How well do first-principles methods describe Ba4Fe3S6F4 (Pnma)?

Volume: calculated: r2SCAN 21.25 Å³/atom | expt.: 21.15 Å³/atom (293 K, diffraction)